First-principles data

We ran r2SCAN meta-GGA on the Tc<sub>3</sub>W(110) surface (space group P4<sub>2</sub>/mmc, no. 131) and found that its surface formation energy is 3.22 J m⁻².

When Sn<sub>4</sub>InSb<sub>5</sub> (space group R3m, no. 160) is calculated with r2SCAN+rVV10, for the best-conducting or the mean polarisation (remark: above a zero of ε1 at 0.57 eV that is too damped to count), the lowest plasmon energy for the most conductive or the average polarisation is 14.38 eV.

We ran r2SCAN meta-GGA on the In<sub>9</sub>O<sub>8</sub>(331) surface (space group Fm-3m, no. 225) and found that its E<sub>vac</sub> − E<sub>F</sub> is 4.32 eV.

When TaHg<sub>4</sub>Bi<sub>2</sub>O<sub>3</sub>F<sub>7</sub> (space group Pc, no. 7) is calculated with r2SCAN+rVV10, the mean atomic volume is 15.6 A^3/atom.

We ran r2SCAN, from the optical spectrum on GaAuMg<sub>4</sub>Si (space group P4/mmm, no. 123) and found that its Drude plasma energy ħω_p is 5.32 eV.

We ran Boltzmann equation in PET-MAD, on a structure that the potential relaxed and DFT didn't on K2O7V2Zn (space group P-421m, tetragonal) (temperature: 300) and found that its mean phonon thermal conductivity κ<sub>ph</sub> at 300 K from the Peierls-Boltzmann equation with a learned interatomic potential is 0.87 W/m·K, its κ<sub>L</sub> along the highest-κ<sub>L</sub> direction (BTE, MLIP, 300 K) is 1.02 W/m·K, its lowest principal lattice thermal conductivity (LTC) at 300 K from a phonon BTE calculation with a machine learning potential (MLP) is 0.58 W/m·K, its ratio of maximum to minimum directional lattice thermal conductivity at 300 K from the Boltzmann transport equation with a machine learning interatomic potential is 1.76, its directionally averaged lattice thermal conductivity κ<sub>L</sub> of the isotopically pure crystal at 300 K from the phonon BTE with an ML potential is 0.88 W/m·K and its mean ratio of phonon linewidth to phonon frequency at 300 K from the Boltzmann equation with MLIP force constants is 6.84 %.

When melilite-type Be<sub>2</sub>Y<sub>2</sub>SiO<sub>7</sub> is calculated with r2SCAN meta-GGA, the net spin moment is 0.00 Bohr magnetons per atom.

In the lab, Mg2CaN2 (P-3m1) shows a band gap of 3.2 eV (trigonal P-3m1, powder, 300 K, diffuse reflectance). When Mg<sub>2</sub>CaN<sub>2</sub> (space group P-3m1, no. 164) is calculated with evGW0 from r2SCAN, the minimum vertical QP gap in eigenvalue-only self-consistent GW with fixed W (evGW0) is 3.92 eV.